First-principles data

Formula  Symmetry  Case  Functional  Remark  Calculated smallest direct gap [eV]  measured
ordered Hf<sub>0.5</sub>Ti<sub>0.5</sub>I<sub>4</sub>  P2  uniaxial strain ε = -1% along [010]  PBE+D3(BJ)  -  1.104  -
SiO2  P6222  +1% biaxial strain in the (11-20) plane  PBEsol  -  5.755  unstrained SiO2 (P42/mnm): optical gap 8.75 eV (single crystal, 290 K, optical absorption threshold)
ordered GaTe<sub>0.5</sub>Se<sub>0.25</sub>S<sub>0.25</sub>  P3m1  -  GW (G0W0@PBE)  -  0.544  -
ordered In<sub>0.5</sub>Ga<sub>0.5</sub>P<sub>0.625</sub>As<sub>0.375</sub>  Cm  Cm atomic arrangement with 58% mixed pairs  LDA  doubtful: the gap is so narrow that the bands may be crossed or inverted  0.065  -
N2 O3 Ti3  Cmcm  at 6 GPa  optB88-vdW  -  1.608  -
O2 Sn1  P6<sub>2</sub>22  at 6 GPa  PBE+SOC  -  1.821  O2 Sn1 (P42/mnm) at ambient pressure: band gap 3.5 eV (approximate)
BaSrTi2O6  P4mm  -  WC  -  2.327  BaSrTi2O6 (alloy, Pm-3m): smallest direct gap 3.96 eV (film, optical transmittance)
2H-SiC  P63mc  started as wurtzite  PBE  -  3.927  SiC (cubic, F-43m): smallest direct gap 6.0 eV (300 K)
Cu2 Ga1 O4 Sc1  P-3m1  at 3 GPa  GW (G0W0@PBE)  -  2.957  -
HfGeO4  Cmmm  +5.4% shear strain between [001] and [100]  HSEsol  -  3.166  -
Ge3SiO8  P2/m  +2.4% biaxial strain in the (010) plane  HSE06@PBE  -  3.727  -
Ga3AlAs3Sb  Cm  +1.8% shear strain between [010] and [100]  PBEsol+D3  -  0.442  -
K1 O6 S1 V1  P2<sub>1</sub>2<sub>1</sub>2<sub>1</sub>  shear strain of +3.6% between the [100] and [010] directions  revPBE  -  1.814  -
Na2 Se5 Si2  Cmcm  (100) in-plane biaxial strain of -2.25%, no out-of-plane cell relaxation  PBEsol  -  2.336  -
Al2 Ga1 P3  Cm  uniaxial strain ε = +4.5% along [001]  GLLB-SC  -  2.773  -
cubic perovskite BaTiO<sub>3</sub>  -  (001) in-plane biaxial strain of +1.6%  GW (G0W0@PBEsol)  -  3.170  unstrained BaTiO3 (Pm-3m): band gap 3.41 eV (thermal gap from high-temperature equilibrium conductivity (above 600 C), conductivity minimum vs PO2)